[mBEEF] Cd3BaO4 (Cmmm, orthorhombic): volume = 15.2 Å³/atom
[LDA] Li2TeCl6 (P-31c, trigonal): volume = 21.0 Å³/atom
[rev-vdW-DF2] Ti4SeTe7 (Pm): volume = 26.8 Å³/atom
[HSE06] MgTe (F-43m), -4.5% uniaxial strain along [111]: volume = 33.0 Å³/atom; vs expt.: unstrained MgTe (P63mc): volume = 32.42 Å³/atom (diffraction)
[PET-OMat-S (machine-learned potential)] NiPt2Hf (I4/mmm, tetragonal): volume = 15.4 Å³/atom
[rVV10] C5H9NO3S (P1): volume = 9.1 Å³/atom; vs expt.: volume = 9.70 Å³/atom (298 K, diffraction)
[r²SCAN+D3(BJ)] C6H3I3 (P212121, orthorhombic), under 1.5 GPa pressure: volume = 16.7 Å³/atom; vs expt.: C6H3I3 (P212121) at ambient pressure: volume = 18.62 Å³/atom (161 K, diffraction)
[rev-vdW-DF2] niobium disulfide (R-3m, rhombohedral): volume = 19.8 Å³/atom
[r²SCAN] MoHf4N3 (P63/mmc, hexagonal): volume = 13.5 Å³/atom
[SevenNet-0 (machine-learned potential)] Ga3In2P4As (Cm, monoclinic): volume = 23.4 Å³/atom
[PET-OMat-S (machine-learned potential)] triiron boride (I-42m, tetragonal), biaxial ε_∥ = +3%, (001) plane: volume = 10.0 Å³/atom
[r²SCAN] Al2Pd5 (C2/c, monoclinic): volume = 14.6 Å³/atom
[HSE06] VMgO3 (Cmcm, orthorhombic), biaxial ε_∥ = +2.4%, (100) plane: volume = 14.4 Å³/atom; vs expt.: unstrained VMgO3 (Cmmm): volume = 13.88 Å³/atom (diffraction)
[GGA-PBEsol] MnFe8Ni3 (Pmmm), at 7.5 GPa: volume = 10.7 Å³/atom
[MACE-MPA-0+D3(BJ) (machine-learned potential)] NbHf2LuO8 (I-4m2, tetragonal): volume = 13.5 Å³/atom
[GGA-PBEsol] TaCs3SeTe3 (R3m, rhombohedral): volume = 44.9 Å³/atom